Compound; Space group; Case; Theory; Remark; Result; measured
Ga4AlN3O3; Pmm2; -; LDA; doubtful; directional harmonic mean hole mass ⟨1/mh*⟩⁻¹ 1.952 m_0; -
HgTa5; P4/mmm; at the lattice parameters of Zr5Hg; HSE06; without LO-TO splitting; highest Γ-point phonon frequency 169 1/cm; -
HfGa2ZnN4; I-42m; -; evGW0@PBEsol; -; calculated band gap Eg 3.4 eV; -
O1-NiO2; P-3m1; -0.8% uniaxial strain along [1-100]; vdW-DF2; doubtful: it relaxed to a cell whose proportions differ from the given one's by over 8%; "E_strain 0.645 meV/atom; σ (uniaxial, tension positive) -2.269 GPa"; -
Nb8Te3S; I4mm; -; HSE06+D3(BJ); -; "D(E) averaged from about 0.4 eV below to about 0.4 eV above EF 0.477 states/eV per atom; Nb2Te–Nb2S mixing energy (P4/nmm endmembers as reference) 24.65 meV/atom"; -
layered hexagonal MoMgN2; -; biaxially strained by +3% in the (10-10) plane; HSE06; -; calculated band gap Eg 1.3 eV; -
TiCu2F6; P-31m; -; TASK; doubtful; electron effective mass m* 5.16 m_0; -
CdAgCsO2; C2/m; at the lattice parameters of CsNaCdO2; PBEsol; -; calculated minimum vertical band gap 0.600 eV; -
IrLaSb; I4_1md; -; r2SCAN; -; ρλ figure of merit for c-axis transport 41.19 10⁻¹⁶ Ω m²; -
Mg2Hg2TeSe3; Cm; -; PBEsol; -; V/N 29 Å3/atom; -
MoRe2S5Te; P3m1; -; rVV10; -; net spin moment 0.0 μB per atom; -
NiCo2Ge2; R3m; -; PBEsol+DMFT; -; "largest persistent d-electron local moment in the paramagnet 0.171 μB; largest equal-time local magnetic moment of any d shell 1.391 μB; quasi-particle mass in units of the bare band mass 1.428"; -
Sr3SSe2; P-3m1; -; GLLB-SC; -; electron effective mass m* 0.43 m_0; -
Al3InAs2SbP; Pm; -; HISS; -; calculated band gap Eg 1.6 eV; -
In4PSb3; R3m; -1.5% biaxial strain in the (0001) plane; HSE06; -; V/N 32 Å3/atom; -
SnPtCuSc; F-43m; -; LDA; -; calculated band gap Eg 0.0 eV; -
TiHf2N2; R3m; at the lattice parameters of Hf2ZrN2; r2SCAN; -; "mean nearest-neighbor separation 2.227 angstrom; average Ti-site bond length (6 nearest neighbors) 2.291 angstrom"; -
RhPd2In3; P4/mmm; -; PBEsol; -; formation energy per atom -0.5 eV/atom; -
TlNa2KBr3Cl; Pm; -; PBEsol; -; bulk modulus 20 GPa; -
BaB2C2; I4/mcm; -; r2SCAN; -; V/N 13 Å3/atom; -
GeHfO3; R3m; -; PBEsol; -; "polycrystalline shear wave velocity 2.548 km s⁻¹; θD from elastic constants 353.6 K"; -
Ba2LaRuO6; P-1; +0.5% biaxial strain in the (100) plane; rev-vdW-DF2; not the ground state; net spin moment 0.3 μB per atom; -
Sn2MoHfS8; C2/m; biaxially strained by -0.75% in the (010) plane; PET-OMat-S (machine-learned potential); -; V/N 24 Å3/atom; -
Si3CGe2; I-4m2; -; HSEsol; without LO-TO splitting; highest Γ-point phonon frequency 612 1/cm; -
AlGa2In2N5; Imm2; -; HISS; -; calculated minimum vertical band gap 2.552 eV; -
Mn2N; P63/mmc; -; r2SCAN; -; "lattice parameter a 2.606 angstrom; unit cell dimension c 8.761 angstrom; density 7.984 g cm⁻³; mean nearest-neighbor separation 1.946 angstrom; minimum first-shell distance around N 1.946 angstrom; longest N bond length in the first coordination shell 1.946 angstrom"; "a = 2.83 Å (ζ, hP3); Mn2N (phase not stated): density = 6.572 g/cm³ (X-ray density)"
GaZnTiCa; F-43m; at the lattice parameters of CaScZnGa; TPSS; -; "D(E) averaged from about 0.2 eV below to about 0.2 eV above EF 0.810 states/eV per atom; ⟨vF⟩ 2.378 10⁵ m/s; degree of spin polarisation around EF 50.33 %; largest on-site spin moment 0.903 μB"; -
zircon-type lutetium orthophosphate; -; pressure: 16 GPa; PBEsol; without LO-TO splitting; highest Γ-point phonon frequency 1131 1/cm; LuPO4 (I41/amd) at ambient pressure: highest zone-centre phonon = 1069 cm⁻¹ (single crystal, polarized micro-Raman at room temperature)
Nb4WMo; P-3m1; -; HSE06; -; minimum optical phonon frequency ω_min at the Γ point (imaginary modes negative) 136.8 1/cm; -
Cd2MgBeTeSe3; Cm; -; r2SCAN; -; low-frequency dielectric constant 9; -
CuNiSr2Sb2; P-6m2; biaxially strained by -2.4% in the (0001) plane; HISS+SOC; -; calculated band gap Eg 0.0 eV; -
AlSb; F-43m; -; r2SCAN; -; V/N 29 Å3/atom; volume = 28.86 Å³/atom (diffraction)